Computed values

At the r2SCAN+rVV10 level, Li4S4Ti (I-4) shows an energy of formation of -1.4 eV per atom.

According to r2SCAN, thallium hexafluoroantimonate (R-3) has an energy of formation of -2.5 eV per atom.

At the r2SCAN level, Tb5Al4C6H2 (R3m) shows an energy of formation of -0.5 eV per atom.

At the r2SCAN level, BaO7Si2Zn2 (Cmcm) shows an energy of formation of -2.7 eV per atom.

At the r2SCAN level, Zr2Al3 (Fdd2) shows an energy of formation of -0.6 eV per atom. In experiments on Zr2Al3 (Fdd2), the formation enthalpy is -270 kJ/mol (Knudsen effusion).

According to r2SCAN+rVV10, HNTi (F-43m) has an energy of formation of -1.0 eV per atom.

At the r2SCAN level, Ca2Li2O3 (R-3m) shows an energy of formation of -2.7 eV per atom.

According to PBE, CsGe5Sr4 (Cmcm) has an energy of formation of -0.5 eV per atom.

According to r2SCAN, AcGa2Ru (Cmcm) has an energy of formation of -0.6 eV per atom.

According to r2SCAN+rVV10, rubidium germanium chloride (R3c) has an energy of formation of -1.5 eV per atom.

According to r2SCAN, B2BaRu2 (I4/mmm) has an energy of formation of -0.4 eV per atom.

According to r2SCAN+rVV10, Si4Ta3Zr2 (P2_1/c) has an energy of formation of -0.9 eV per atom.

At the r2SCAN level, MoPTc (P-62m) shows an energy of formation of -0.4 eV per atom.

At the r2SCAN+rVV10 level, strontium aluminum niobate (Fm-3m) shows an energy of formation of -3.4 eV per atom.

According to r2SCAN, AuH5Ra3 (P6_3/mmc) has an energy of formation of -0.5 eV per atom.

According to r2SCAN, HfS3Zn (Pnma) has an energy of formation of -1.4 eV per atom.

At the r2SCAN level, zinc fluoride (P3_121) shows an energy of formation of -2.4 eV per atom. When ZnF2 (TiO2 type) is measured, the formation enthalpy is -764 kJ/mol.

At the r2SCAN level, La3Pd4 (R-3) shows an energy of formation of -0.9 eV per atom.

According to LDA, CdLi2O4Si (Pmn2_1) has an energy of formation of -2.5 eV per atom.

At the r2SCAN level, Re2Si2Ta (I4/mmm) shows an energy of formation of -0.5 eV per atom.

At the r2SCAN level, Ba2Na2O2S4U (P-1) shows an energy of formation of -2.3 eV per atom.

At the r2SCAN level, F7HfLu (P2_1) shows an energy of formation of -4.2 eV per atom.

At the vdW-DF3-opt2 level, dibarium nitride (R-3m) shows an energy of formation of -0.6 eV per atom.

At the PBE level, ThB4 (P4/mbm) shows an energy of formation of -0.6 eV per atom. In the lab, ThB4 (P4/mbm) shows a formation enthalpy of -217 kJ/mol (298 K).